{"formula": "As3Cd2SbSn2", "sg": "C2", "xc": "r2SCAN+rVV10, harmonic", "min. cell-doubling phonon freq. (r2SCAN, imaginary as negative) [cm⁻¹]": 34, "ω_max(Γ) (r2SCAN, no LO-TO splitting) [cm⁻¹]": 226, "r2SCAN frequency of the lowest optical mode at Γ (negative values denote imaginary frequencies) [cm⁻¹]": 38, "average phonon frequency ⟨ω⟩ calculated with r2SCAN [cm⁻¹]": 134, "zero-point vibrational energy (ZPVE) from the r2SCAN meta-GGA [meV atom⁻¹]": 25.0, "upper bound over lower bound of the lowest forbidden phonon frequency range (DFT-r2SCAN, 1 if there is none)": 1}
{"formula": "CaSe2Zn", "sg": "Pmn21", "xc": "r2SCAN+rVV10, harmonic", "min. cell-doubling phonon freq. (r2SCAN, imaginary as negative) [cm⁻¹]": 33, "ω_max(Γ) (r2SCAN, no LO-TO splitting) [cm⁻¹]": 254, "r2SCAN frequency of the lowest optical mode at Γ (negative values denote imaginary frequencies) [cm⁻¹]": 55, "average phonon frequency ⟨ω⟩ calculated with r2SCAN [cm⁻¹]": 145, "zero-point vibrational energy (ZPVE) from the r2SCAN meta-GGA [meV atom⁻¹]": 26.9, "upper bound over lower bound of the lowest forbidden phonon frequency range (DFT-r2SCAN, 1 if there is none)": 1}
{"formula": "Al5Sb3Te3", "sg": "Pmm2", "xc": "r2SCAN+rVV10, harmonic", "min. cell-doubling phonon freq. (r2SCAN, imaginary as negative) [cm⁻¹]": 17, "ω_max(Γ) (r2SCAN, no LO-TO splitting) [cm⁻¹]": 362, "r2SCAN frequency of the lowest optical mode at Γ (negative values denote imaginary frequencies) [cm⁻¹]": 37, "average phonon frequency ⟨ω⟩ calculated with r2SCAN [cm⁻¹]": 187, "zero-point vibrational energy (ZPVE) from the r2SCAN meta-GGA [meV atom⁻¹]": 34.7, "upper bound over lower bound of the lowest forbidden phonon frequency range (DFT-r2SCAN, 1 if there is none)": 1.57}
{"formula": "Nb5Se2", "sg": "I4/mmm", "xc": "r2SCAN+rVV10, harmonic", "min. cell-doubling phonon freq. (r2SCAN, imaginary as negative) [cm⁻¹]": -23, "ω_max(Γ) (r2SCAN, no LO-TO splitting) [cm⁻¹]": 236, "r2SCAN frequency of the lowest optical mode at Γ (negative values denote imaginary frequencies) [cm⁻¹]": 11, "r²SCAN maximum phonon frequency ω_max [cm⁻¹]": 253, "most negative phonon frequency with r2SCAN+rVV10 (imaginary shown as negative, 0 if no mode is imaginary) [cm⁻¹]": -23}
{"formula": "GaHgSbTe", "sg": "R3m", "xc": "r2SCAN+rVV10, harmonic", "min. cell-doubling phonon freq. (r2SCAN, imaginary as negative) [cm⁻¹]": 11, "ω_max(Γ) (r2SCAN, no LO-TO splitting) [cm⁻¹]": 212, "r2SCAN frequency of the lowest optical mode at Γ (negative values denote imaginary frequencies) [cm⁻¹]": 24, "average phonon frequency ⟨ω⟩ calculated with r2SCAN [cm⁻¹]": 114, "zero-point vibrational energy (ZPVE) from the r2SCAN meta-GGA [meV atom⁻¹]": 21.2, "upper bound over lower bound of the lowest forbidden phonon frequency range (DFT-r2SCAN, 1 if there is none)": 1.05}
{"formula": "SbSc3Te2", "sg": "Immm", "xc": "r2SCAN+rVV10, harmonic", "min. cell-doubling phonon freq. (r2SCAN, imaginary as negative) [cm⁻¹]": 49, "ω_max(Γ) (r2SCAN, no LO-TO splitting) [cm⁻¹]": 225, "r2SCAN frequency of the lowest optical mode at Γ (negative values denote imaginary frequencies) [cm⁻¹]": 59, "average phonon frequency ⟨ω⟩ calculated with r2SCAN [cm⁻¹]": 139, "zero-point vibrational energy (ZPVE) from the r2SCAN meta-GGA [meV atom⁻¹]": 25.9, "upper bound over lower bound of the lowest forbidden phonon frequency range (DFT-r2SCAN, 1 if there is none)": 1}
{"formula": "SnTb5Te5", "sg": "C2/m", "xc": "r2SCAN+rVV10, harmonic", "min. cell-doubling phonon freq. (r2SCAN, imaginary as negative) [cm⁻¹]": 28, "ω_max(Γ) (r2SCAN, no LO-TO splitting) [cm⁻¹]": 159, "r2SCAN frequency of the lowest optical mode at Γ (negative values denote imaginary frequencies) [cm⁻¹]": 49, "average phonon frequency ⟨ω⟩ calculated with r2SCAN [cm⁻¹]": 104, "zero-point vibrational energy (ZPVE) from the r2SCAN meta-GGA [meV atom⁻¹]": 19.4, "upper bound over lower bound of the lowest forbidden phonon frequency range (DFT-r2SCAN, 1 if there is none)": 1}
{"formula": "Th3Sb2As2", "sg": "I213", "xc": "r2SCAN+rVV10, harmonic", "min. cell-doubling phonon freq. (r2SCAN, imaginary as negative) [cm⁻¹]": 49, "ω_max(Γ) (r2SCAN, no LO-TO splitting) [cm⁻¹]": 168, "r2SCAN frequency of the lowest optical mode at Γ (negative values denote imaginary frequencies) [cm⁻¹]": 66, "average phonon frequency ⟨ω⟩ calculated with r2SCAN [cm⁻¹]": 116, "zero-point vibrational energy (ZPVE) from the r2SCAN meta-GGA [meV atom⁻¹]": 21.6, "upper bound over lower bound of the lowest forbidden phonon frequency range (DFT-r2SCAN, 1 if there is none)": 1.09}
{"formula": "Ca3MgTe4", "sg": "Cmmm", "xc": "r2SCAN+rVV10, harmonic", "min. cell-doubling phonon freq. (r2SCAN, imaginary as negative) [cm⁻¹]": 44, "ω_max(Γ) (r2SCAN, no LO-TO splitting) [cm⁻¹]": 238, "r2SCAN frequency of the lowest optical mode at Γ (negative values denote imaginary frequencies) [cm⁻¹]": 56, "average phonon frequency ⟨ω⟩ calculated with r2SCAN [cm⁻¹]": 126, "zero-point vibrational energy (ZPVE) from the r2SCAN meta-GGA [meV atom⁻¹]": 23.4, "upper bound over lower bound of the lowest forbidden phonon frequency range (DFT-r2SCAN, 1 if there is none)": 1}
{"formula": "BaAg4Te3", "sg": "P4/mmm", "xc": "r2SCAN+rVV10, harmonic", "min. cell-doubling phonon freq. (r2SCAN, imaginary as negative) [cm⁻¹]": 11, "ω_max(Γ) (r2SCAN, no LO-TO splitting) [cm⁻¹]": 141, "r2SCAN frequency of the lowest optical mode at Γ (negative values denote imaginary frequencies) [cm⁻¹]": 20, "average phonon frequency ⟨ω⟩ calculated with r2SCAN [cm⁻¹]": 76, "zero-point vibrational energy (ZPVE) from the r2SCAN meta-GGA [meV atom⁻¹]": 14.2, "upper bound over lower bound of the lowest forbidden phonon frequency range (DFT-r2SCAN, 1 if there is none)": 1}
{"formula": "Pb3SnTe4", "sg": "P4/mmm", "xc": "r2SCAN+rVV10, harmonic", "min. cell-doubling phonon freq. (r2SCAN, imaginary as negative) [cm⁻¹]": -32, "ω_max(Γ) (r2SCAN, no LO-TO splitting) [cm⁻¹]": 110, "r2SCAN frequency of the lowest optical mode at Γ (negative values denote imaginary frequencies) [cm⁻¹]": -37, "r²SCAN maximum phonon frequency ω_max [cm⁻¹]": 126, "frequency of the leading phonon instability in r²SCAN (negative, 0 if no mode is unstable) [cm⁻¹]": -37, "lab value": "Sn0.25Pb0.75Te (alloy, Fm-3m): highest zone-centre phonon = 35.7 cm⁻¹ (film, 300 K, infrared reflectivity)"}
{"formula": "La3Sn2Zn", "sg": "Pnma", "xc": "r2SCAN+rVV10, harmonic", "min. cell-doubling phonon freq. (r2SCAN, imaginary as negative) [cm⁻¹]": 25, "ω_max(Γ) (r2SCAN, no LO-TO splitting) [cm⁻¹]": 177, "r2SCAN frequency of the lowest optical mode at Γ (negative values denote imaginary frequencies) [cm⁻¹]": 40, "average phonon frequency ⟨ω⟩ calculated with r2SCAN [cm⁻¹]": 102, "zero-point vibrational energy (ZPVE) from the r2SCAN meta-GGA [meV atom⁻¹]": 19.0, "upper bound over lower bound of the lowest forbidden phonon frequency range (DFT-r2SCAN, 1 if there is none)": 1.15}